First-principles data

Within r²SCAN+D3(BJ), Cd2Al2Se3Te2 [P-3m1] (-3% biaxial strain in the (0001) plane) is found to have a volume of 26.0 A^3/atom.
ScIn3Se4Te2 [Cm] was studied in PET-OMat-S+D3(BJ) (machine-learned potential), where its volume equals 28.8 A^3/atom.
Within vdW-DF, NbSn2S6 [P-31m] is found to have a volume of 25.0 A^3/atom.
Within SevenNet-0 (machine-learned potential), GeO$_{4}$Pb$_{2}$ [Pnma] is found to have a volume of 17.2 A^3/atom.
Al$_{4}$CoNiRu$_{2}$ [P4mm] was studied in GGA-PBEsol, where its volume equals 12.4 A^3/atom.
CsAg2CdF5 [Immm] was studied in DFT-LDA, where its volume equals 16.1 A^3/atom.
Within optB88-vdW, CSe2 [P42/mnm] (started as P41212) is found to have a volume of 30.1 A^3/atom.
ordered CoAl$_{0.5}$In$_{0.5}$O$_{4}$ [P-1] was studied in PET-OMat-S (machine-learned potential), where its volume equals 10.1 A^3/atom.
Au$_{3}$Nb [Pmmn] was studied in vdW-DF2, where its volume equals 19.7 A^3/atom.
Within PET-OMat-S (machine-learned potential), Te$_{4}$Ti$_{3}$ [R-3] (+2% (0001) biaxial strain) is found to have a volume of 29.2 A^3/atom.
C12H10Cl2ZnN2O4 [P-1] was studied in HSE06+D3(BJ), where its volume equals 10.5 A^3/atom.
BeSe2 [Pnnm] (at 6 GPa) was studied in GGA-PBEsol, where its volume equals 16.0 A^3/atom.
Gd$_{2}$InPd$_{6}$ [P-3m1] (-1.5% uniaxial deformation along [0001]) was studied in GGA-PBEsol, where its volume equals 18.4 A^3/atom.
Within GFN1-xTB (tight binding), C$_{2}$N$_{5}$Ti$_{6}$Zr [Cm] is found to have a volume of 9.5 A^3/atom.
PtNi5Si6 [Pmm2] was studied in HSE, where its volume equals 11.9 A^3/atom.
Within SevenNet-0 (machine-learned potential), CuF$_{8}$Sr$_{2}$ [C2/m] is found to have a volume of 15.5 A^3/atom.
Within r²SCAN, IrNi2Ge4 [R-3m] is found to have a volume of 15.1 A^3/atom.
Within BEEF-vdW, CrTi2Te4 [C2/m] (spins parallel) is found to have a volume of 25.7 A^3/atom.
Within GGA-PBEsol, ordered VSi$_{0.5}$Ge$_{0.5}$ [Fm-3m] (at p = 12 GPa) is found to have a volume of 12.5 A^3/atom.
CoNi$_{3}$Pt$_{2}$Si$_{6}$ [P4mm] (-0.5% uniaxial deformation along [110]) was studied in r²SCAN, where its volume equals 12.5 A^3/atom.
Within PET-OMat-S (machine-learned potential), Au$_{3}$Ta [P-6m2] is found to have a volume of 18.1 A^3/atom.
Within r²SCAN, CeCuPb [P6$_{3}$/mmc] (remark: doubtful: it relaxed to a cell whose proportions differ from the given one's by over 8%) is found to have a volume of 25.2 A^3/atom.
Within PET-OMat-S (machine-learned potential), Mn3Co4Ge [P4/mmm] is found to have a volume of 11.7 A^3/atom.
Sr3C [Cmme] (at 1.5 GPa) was studied in CHGNet 0.3.0 (machine-learned potential), where its volume equals 32.7 A^3/atom.
Co$_{2}$FeMnNi$_{8}$ [P-31m] was studied in MACE-MPA-0 (machine-learned potential), where its volume equals 11.2 A^3/atom.
ordered Cs$_{1.5}$K$_{1.5}$Sb [R-3m] was studied in GGA-PBEsol, where its volume equals 54.4 A^3/atom.
Ca3SiO [Pnma] (+0.5% biaxial strain in the (010) plane) was studied in HSE, where its volume equals 21.1 A^3/atom. Measurements on unstrained Ca3SiO (Pnma) find a volume of 20.98 Å³/atom (diffraction).
Cu$_{2}$IrMo$_{4}$Rh [P4/mmm] (-3% (001) biaxial strain) was studied in PET-MAD-S 1.6 (machine-learned potential), where its volume equals 13.6 A^3/atom.
β-Be$_{3}$N$_{2}$ was studied in PET-OMAD-S (machine-learned potential), where its volume equals 6.8 A^3/atom. In experiments on Be3N2 (Ia-3), the volume is 6.75 Å³/atom (diffraction).
Within GGA-PBEsol, Zr3Au3Zn3Al2Ga [P-1] is found to have a volume of 16.9 A^3/atom.
CMn2 [C2/m] (spins up-up-down-down) was studied in GGA-PBEsol, where its volume equals 9.3 A^3/atom.
Within DFT-LDA, Hg2ZnSe3 [P-3m1] is found to have a volume of 20.8 A^3/atom.